First-principles data

Task: estimate the LDA result for NaCl-type LiI.
Answer: orientationally averaged electronic relative permittivity ε_r,∞ 4.491, static refractive index n(0) averaged over directions 2.119 and extraordinary minus ordinary refractive index 0.000
In experiments on it, the electronic permittivity is 3.8 (tabulated) and the refractive index is 1.955 (NaCl type, at 589 nm, 291 K).

Task: estimate the PBE+rVV10L result for Na2AuScF6 in Fm-3m (remark: doubtful).
Answer: harmonic average of the effective mass of holes over crystal directions 2.067 m_e

Task: estimate the PBE result for cubic Sn4Se3S in Pm-3m (keeping the Pb4Se3S lattice).
Answer: polycrystalline shear modulus in the Voigt-Reuss-Hill approximation 24.44 GPa, VRH-averaged elastic modulus E 59.64 GPa, C11 83.99 GPa, C12 11.24 GPa, C44 18.64 GPa and isotropic Poisson ratio (VRH) 0.220

Task: estimate the PET-MAD-S 1.6 (machine-learned potential) result for hexagonal BaAs2 (barium arsenide) in P6/mmm.
Answer: mean atomic volume 29 Å³ per atom
As measured, BaAs2 (Pc) has a volume of 28.99 Å³/atom (diffraction).

Task: estimate the PBEsol result for monoclinic Sc4AlGaN6 (scandium aluminum gallium nitride) in C2/m.
Answer: d_min(N–first shell) 2.110 Å and d_max from N to its first coordination shell 2.312 Å

Q: What does PET-OMAD-S (machine-learned potential) give for orthorhombic MgPd3 intermetallic in Cmmm?
A: The formation energy is -0.4 eV atom⁻¹.

Task: estimate the r2SCAN+D3(BJ) result for monoclinic ZrCl4 (zirconium chloride) in P2/c (under 1.5 GPa).
Answer: d_max from Zr to its first coordination shell 2.655 Å and volume change -7.947 %

Task: estimate the rVV10 result for GaTa2C MAX phase.
Answer: mean atomic volume 15 Å³ per atom

Q: What does PBE give for YNbO4 in P-4m2?
A: The mean atomic volume is 12 Å³ per atom.
Measurements on YNbO4 (C2/c) find a volume of 12.36 Å³/atom (diffraction).

Q: What does PBE give for trigonal LaLuO3 (lanthanum lutetium oxide) in P3m1 ((0001) in-plane biaxial strain of +2.4%, no out-of-plane cell relaxation)?
A: The strain energy E_s is 16.51 meV per atom and the average in-plane stress (tensile positive) is 7.366 GPa.

Q: What does PBE give for orthorhombic Cu2CoSnS4 (copper cobalt tin sulfide) in Fmm2?
A: The net spin moment is 0.0 Bohr magnetons per atom.

Q: What does r²SCAN give for tetragonal Ca4CI4 in I4/mmm?
A: The density ρ is 4.205 g/cc, the mean NN distance is 2.946 Å, the unit-cell parameter a is 5.422 Å, the c lattice constant is 18.26 Å and the avg. 1NN shell distance (I site) is 3.536 Å.